With GGA-PBE, we obtain for the In_Si defect (10-fold site) in CoNiSi4 [R-3m] (on 1 of 16 sublattice sites) a cell parameter a of 3.851 angstrom, a unit-cell parameter c of 18.86 angstrom, an average distance from the impurity site to the 10 nearest atoms of 2.640 angstrom and an atomic volume change ΔΩ/Ω_0 of 3.672 %. With GGA-PBE, we obtain for the (100) surface of beta-Sn [I41/amd] (5.9 Å film) an electron work function of 3.91 eV. In the lab, it shows a work function of 4.4 eV ((100) face). With SevenNet-l3i5 (machine-learned potential), we obtain for a (100)-oriented HfNiSi2 surface [Pmn21] (3.9 Å thick) a surface energy γ of 1.41 J/m^2. Calculations on the (001) surface of MgO [Fm-3m] (10.5 Å film) with GGA-PBE yield a CBM depth below vacuum of 1.49 eV. In experiments on MgO (Fm-3m), the electron affinity is 1 eV. Calculations on LiGeSi [R3m] with GGA-PBE yield a volume of 19.2 A^3/atom. With LDA, we obtain for a (100)-oriented Ge4Si surface [C2/m] (H-capped slab of thickness 17.1 Å) (remark: doubtful: the cell's symmetry or starting geometry may have kept it from a lower structure) an IP of 4.54 eV. Calculations on the v_Mg⁰ defect (site 2 of 2) in Mg3ZnS4 [Cmmm] (32 atoms/cell) with GGA-PBEsol yield a mean outward displacement of first-shell atoms from the defect site of 0.046 angstrom and a maximum atomic displacement in the host lattice of 0.133 angstrom. With GGA-PBE, we obtain for a (100)-oriented tetragonal perovskite strontium hafnate surface (5.8 Å thick) a surface energy γ of 1.03 J/m^2. With optB86b-vdW, we obtain for a 2D sheet of Ge2SSe [Pmc21] (layer count 1) an IP of 4.78 eV. Experimentally, Ge2SSe (alloy, Pnma) has an ionisation energy of 5.6 eV (XPS). Calculations on a (001) slab of TiNiSi2 (ca. 10 Å thick, in the ordered crystal's own setting) with GGA-PBE yield an electronic density of states near the Fermi level (within about 0.2 eV) of 0.658 states/eV per atom. Calculations on the P_Se defect (2-fold site) in antimony triselenide [Pnma] (on 1 of 24 sublattice sites) with PET-OMAD-S+D3(BJ) (machine-learned potential) yield a ΔE_sub of 1.11 eV. With GGA-PBE, we obtain for the (100) surface of LaMnAs [P4/nmm] (4.0 Å film) a total magnetic moment per atom of 0.31 μB/atom. With PET-OMAD-S (machine-learned potential), we obtain for the (111) surface of vacancy-ordered double perovskite Rb2WCl6 [Fm-3m] (17.0 Å film) a surface energy γ of 0.08 J/m^2. Calculations on a 2D sheet of TiSSe with GGA-PBEsol (remark: doubtful) yield an IP of 6.22 eV. With GGA-PBE, we obtain for MgZnInAl3O8 [Cm] a density ρ of 4.558 g/cm³, a mean nearest-neighbour (NN) spacing of 1.928 angstrom, a cell parameter a of 17.14 angstrom, a cell length b of 3.193 angstrom, a unit-cell parameter c of 5.543 angstrom and a β (conventional cell) of 96.75 deg. With PBEsol+D3, we obtain for CsKNa2Se2 [P-4m2] a theoretical energy band gap of 1.60 eV. With PBE+D3(BJ), we obtain for a (110)-oriented zinc-blende aluminium phosphide surface [F-43m] (17.4 Å thick) a CBM depth below vacuum of 4.58 eV. Calculations on a neutral N vacancy (site 1 of 6) in Y3ScIn4Al4N12 [P3m1] (24-atom cell) with GGA-PBEsol yield a theoretical electronic gap between occupied and empty levels of 0.000 eV. With GGA-PBEsol, we obtain for a (001) film of MgZnO2 (about 11 Å thick, with Hg for the outermost Zn) an electron work function of 3.60 eV. Calculations on a (010)-oriented W2Si3Ge surface [Amm2] (6.9 Å thick) with GGA-PBE yield a surface energy γ of 2.05 J/m^2. Calculations on the v_S⁰ defect (site 3 of 3) in TiSn3S7Te [R3m] (24-atom supercell, elemental reference states) with GGA-PBE yield a ΔE_f of 1.06 eV. Calculations on Ni2GeSi [P21] with PET-OMat-S (machine-learned potential) yield an isotropic shear modulus μ (Hill approximation) of 32.69 GPa, a Hill-averaged Young's modulus of 91.20 GPa, a Poisson's ratio (Hill) of 0.395, a speed of sound (longitudinal, polycrystalline) of 5.062 km/s, a polycrystalline shear wave velocity of 2.110 km/s and a θ_D^el of 307.6 K. With optB88-vdW, we obtain for the Mg_Mn⁰ defect in Li2MgMn3O8 [R-3m] (56 atoms/cell) a M_tot per cell of 31 μB and a largest local magnetic moment (spin contribution) of 2.731 μB. With GGA-PBEsol, we obtain for a sheet of GeAsSe a CBM depth below vacuum of 3.79 eV.